Simulation summary

When Mg2ZnBN3 [P63/mmc] (-2.25% equibiaxial strain in (0001), other strain components zero) is calculated with DFT (r2SCAN), the CBM effective mass is 0.26 m_e. We ran PET-OMat-S (machine-learned potential) on CaCo2Ga2 [I4/mmm] and found that its bulk modulus K is 80 GPa. We ran DFT (r2SCAN) on L10 NiPt [P4/mmm] (+4.5% [001]/[100] shear strain) and found that its net magnetic moment μ is 0.63 μB/atom. In the lab, unstrained NiPt (disordered, Fm-3m) shows a saturation moment per atom of 0.25 μB (disordered, vibrating sample magnetometer). When Pt4CuAl3 [Pmmm] (at 1.5 GPa) is calculated with DFT (PBEsol), the lattice parameter a is 3.545 Å, the b is 3.951 Å, the unit-cell parameter c is 7.896 Å, the ρ is 13.88 g/cm^3, the average nearest-neighbor distance is 2.619 Å and the average Pt-site bond length (first coordination sphere) is 2.714 Å. We ran DFT (PBEsol) on Sc5Cu4Al [P4/mmm] and found that its formation energy per atom is -0.31 eV/atom. When C10H4Cl2N2S [P-1] (under an applied pressure of 3 GPa) is calculated with r²SCAN+D3(BJ), the cell volume per atom is 10.8 Å3/atom. Experiment gives C10H4Cl2N2S (P-1) at ambient pressure a volume of 13.25 Å³/atom (299 K, diffraction). We ran DFT (PBEsol) on SnGe7 [P-4m2] and found that its bulk modulus K is 63 GPa. When Ni3Mo2Al [P4/mmm] is calculated with DFT (r2SCAN), the cell volume per atom is 12.5 Å3/atom. We ran DFT (LDA) on K3AlF6 [I4/mmm] (remark: doubtful) and found that its harmonic average of the effective mass of holes over crystal directions is 6.320 m_e. We ran SevenNet-0 (machine-learned potential) on Cu7Sb [Fm-3m] and found that its lowest optical phonon frequency at Γ (imaginary shown as negative) is 57.55 cm⁻¹. When La2InTe [R-3m] is calculated with SevenNet-l3i5 (machine-learned potential) (remark: doubtful: it relaxed to a cell whose proportions differ from the given one's by over 8%), the bulk modulus K is 36 GPa. We ran DFT (r2SCAN) on MnFe2CoNi [P4mm] and found that its density of states within about 0.2 eV of the Fermi energy is 0.833 states/eV per atom, its spin polarization P close to the Fermi level is -32.71 % and its highest spin moment of any atom is 2.860 μB. When Fe3Mn [P2/m] is calculated with PET-OMat-S (machine-learned potential) (remark: without LO-TO splitting), the highest optical phonon frequency at Γ is 313 cm⁻¹. We ran DFT (r2SCAN) on HfIrPd [Cmcm] and found that its formation energy per atom is -0.79 eV/atom. We ran DFT (PBEsol) on CrCo7 [P4/mmm] (+3% biaxial strain parallel to (001)) (remark: doubtful) and found that its lattice parameter a is 5.047 Å, its unit-cell parameter c is 3.327 Å, its ρ is 9.102 g/cm^3, its average nearest-neighbor distance is 2.438 Å, its smallest first-neighbour distance of cobalt is 2.437 Å and its longest Co–X distance (X = first-shell neighbor) is 2.528 Å. When Y2ScTiO6 [R-3] is calculated with LDA+U (remark: doubtful), the harmonic average of the effective mass of holes over crystal directions is 4.891 m_e. When MnRuSi4 [P4/mmm] is calculated with MACE-MPA-0 (machine-learned potential) (remark: without LO-TO splitting), the highest optical phonon frequency at Γ is 442 cm⁻¹. We ran DFT (r2SCAN) on CsCl-type TiRu (remark: doubtful: two programs disagree under PBEsol) and found that its refractive index at 589 nm is 5.697 and its Im(ñ) at 193 nm is 2.865. When Sn4S6SeTe [P3m1] is calculated with r²SCAN+rVV10, the ρ is 4.925 g/cm^3, the average nearest-neighbor distance is 2.626 Å, the lattice parameter a is 3.731 Å and the average Sn-site bond length (first coordination sphere) is 2.607 Å. We ran SevenNet-l3i5+D3(BJ) (machine-learned potential) on Bi4As2S3 [P-3m1] and found that its cell volume per atom is 25.3 Å3/atom. When RbK5P2 [P3m1] is calculated with DFT (r2SCAN), the formation energy per atom is -0.33 eV/atom. We ran DFT (r2SCAN) on Sc4AuCu2Zn [R-3m] and found that its formation energy per atom is -0.47 eV/atom. We ran DFT (PBEsol) on Pd9InSn2 [P4/mmm] and found that its formation energy per atom is -0.51 eV/atom. When CaMn2O5 [Pmmn] (at the lattice parameters of CaV2O5) is calculated with hybrid DFT (HSE06), the theoretical band gap is 1.79 eV.